Crystal; Space group; Case; Method; Remark; Result; observed
AuLaO2S; P21; -2.4% biaxial strain in the (001) plane; DFT-HSE06; -; "longest distance from S to its first shell of neighbours 2.315 Å; strain normal to the (001) plane 1.621 %"; -
InMnSn; P4/nmm; -; DFT-PBEsol; doubtful; spin polarisation near the Fermi level -25.16 %; -
CaMoN2; P63/mmc; -; PET-MAD-S 1.6+D3(BJ) (machine-learned potential); -; formation energy -1.18 eV per atom; -
MoPt2; Immm; +0.8% biaxial strain in the (100) plane; DFT-r2SCAN; -; calculated band gap 0.00 eV; -
CdMg2O3; P-3m1; -; DFT-r2SCAN; -; volume 10.5 Å³ per atom; -
wurtzite boron monoarsenide; P63mc; at 8 GPa; DFT-PBEsol; -; "lowest optical phonon at the zone centre (negative if imaginary) 127.5 cm⁻¹; mean electronic relative permittivity 9.555; mean lattice thermal conductivity at 300 K 978.1 W/(m K); lattice thermal conductivity across the c axis at 300 K 1036 W/(m K); lattice thermal conductivity along the c axis at 300 K 862.2 W/(m K); mean lattice thermal conductivity at 300 K with a single isotope of each element 1103 W/(m K)"; "BAs (F-43m) at ambient pressure: thermal conductivity = 1500 W/(m K) (295 K, nanosecond TDTR), thermal conductivity = 1000 W/(m K); BAs (cubic, F-43m) at ambient pressure: thermal conductivity = 1300 W/(m K)"
lanthanum fluoride sulfide; R-3m; -; DFT-r2SCAN; -; volume 23.4 Å³ per atom; LaSF (P4/nmm): volume = 18.96 Å³/atom (diffraction)
NaLuO2; P63/mmc; -1% uniaxial strain along [1-100]; DFT-PBEsol; -; "lowest optical phonon at the zone centre (negative if imaginary) 32.74 cm⁻¹; mean electronic relative permittivity 3.731; long-wavelength refractive index (mean over directions) 1.932"; -